Formula & Space group & Case & lab value & Method & Result \\
\hline
rhombohedral ordered Ge1.5Si1.5N4 & No. 146 & Bi_Ge defect, substitution level 1/6 & - & r²SCAN & unit-cell parameter a 9.470 Å; lattice parameter c 5.874 Å; average distance from the dopant site to its 4 nearest neighbors 2.156 Å; atomic volume change ΔΩ/Ω0 4.933 % \\
triclinic Pd5Fe2 & No. 2 & - & - & r²SCAN & unit-cell parameter a 4.649 Å; lattice parameter b 6.557 Å; lattice parameter c 7.093 Å \\
hexagonal PtZrGe & No. 186 & Ga_Ge defect, substitution level 1/12 & - & r²SCAN & unit-cell parameter a 4.292 Å; lattice parameter c 6.758 Å; average distance from the dopant site to its 10 nearest neighbors 2.833 Å; atomic volume change ΔΩ/Ω0 -0.057 % \\
monoclinic Ga4N3As & No. 8 & Mg_Ga defect (next to 3 N), substitution level 1/16 & - & r²SCAN & unit-cell parameter a 12.63 Å; lattice parameter b 3.327 Å; lattice parameter c 5.943 Å; average distance from the dopant site to its 3 nearest neighbors 2.056 Å; atomic volume change ΔΩ/Ω0 -0.053 % \\
orthorhombic Ti2CaO4 & No. 63 & Cr_Ca defect, substitution level 1/6 & - & r²SCAN & unit-cell parameter a 3.033 Å; lattice parameter b 9.717 Å; lattice parameter c 10.12 Å; average distance from the dopant site to its 6 nearest neighbors 2.231 Å; atomic volume change ΔΩ/Ω0 -0.308 % \\
monoclinic LiP & No. 14 & - & a = 5.582, b = 4.94, c = 10.255 Å (on the paper's own axes), density 2.022 g/cm³ (LiAs type, single crystal, X-ray density, X-ray diffraction) & r²SCAN & unit-cell parameter a 5.599 Å; lattice parameter b 4.948 Å; lattice parameter c 10.24 Å; ρ_calc 2.010 g/cc; mean nearest-neighbour distance 2.389 Å; conventional-cell β 118.0 deg \\
Ba2Bi & I4/mmm & - & - & r²SCAN & unit-cell parameter a 5.314 Å; lattice parameter c 19.26 Å \\
monoclinic B5As3Sb2 & No. 5 & Te_Sb defect, substitution level 1/6 & - & r²SCAN & unit-cell parameter a 11.07 Å; lattice parameter b 4.978 Å; lattice parameter c 7.837 Å; average distance from the dopant site to its 4 nearest neighbors 2.285 Å; atomic volume change ΔΩ/Ω0 0.139 % \\
monoclinic Ag2SiS3 & No. 14 & - & - & HSE & unit-cell parameter a 6.725 Å; lattice parameter b 6.702 Å; lattice parameter c 13.43 Å; conventional-cell β 118.6 deg \\
triclinic Zn2HgCdSe4 & No. 1 & Cu_Zn defect (site 2 of 2), substitution level 1/8 & - & r²SCAN & unit-cell parameter a 4.153 Å; lattice parameter b 7.182 Å; lattice parameter c 7.267 Å; average distance from the dopant site to its 4 nearest neighbors 2.441 Å; atomic volume change ΔΩ/Ω0 -0.860 % \\
orthorhombic Ni3Pt3Fe2 & No. 47 & - & - & r²SCAN & unit-cell parameter a 3.642 Å; lattice parameter b 3.767 Å; lattice parameter c 7.521 Å \\
rhombohedral AuCo2Si4 & No. 166 & - & - & r²SCAN & unit-cell parameter a 3.676 Å; lattice parameter c 24.72 Å \\